First-principles data

Sn4C3Ge (P3m1), at 4 GPa by rev-vdW-DF2 => density of states within about 0.2 eV of the Fermi energy 0.235 states/eV per atom
Ag2CuIn3Sn2 (Pm) by DFT (PBE) => ΔHf 0.04 eV per atom
LaMnPb2 (I4/mmm) by DFT (PBE) (remark: not the ground state) => total magnetic moment per atom 0.97 μB/atom
ordered SnTe0.5S0.5 (P4/mmm), on the lattice of Pb2TeS by DFT (PBEsol) => average nearest-neighbor distance ⟨dNN⟩ 3.104 Å, mean bond length between the Sn site and its 6 nearest neighbours 3.105 Å
NaLiNbS2 (P3m1) by SevenNet-l3i5 (machine-learned potential) (remark: doubtful: it includes the strain energy of another functional's geometry) => ΔHf -0.85 eV per atom
HfNiSi4 (Amm2), at 4 GPa by DFT (PBE) => density of states within about 0.2 eV of the Fermi energy 0.542 states/eV per atom
baddeleyite-type TiO2 (P21/c) by DFT (PBEsol) (remark: doubtful) => directionally averaged hole effective mass (harmonic mean) 1.489 m0; vs experiment: TiO2 (anatase, I41/amd): hole mass 0.8 m_e (298 K)
gamma-Ge3N4, at 6 GPa by PBE0@PBE => theoretical smallest valence-to-conduction band gap at the same k-point 4.218 eV
LiMoSe2 (R-3m) by DFT-LDA => density of states within about 0.2 eV of the Fermi energy 0.777 states/eV per atom, mean Fermi speed 3.128 10⁵ m/s
rock-salt HfN (Fm-3m) by AM05 => mean atomic volume 11.4 Å³/atom; vs experiment: volume 11.53 Å³/atom (diffraction)
NbMoN2 (P-6m2), +1% biaxial strain in the (0001) plane by PW91 => mean atomic volume 10.7 Å³/atom
HfSnSi2O8 (Cmmm) by PBE0@PBE => theoretical band gap Eg 5.47 eV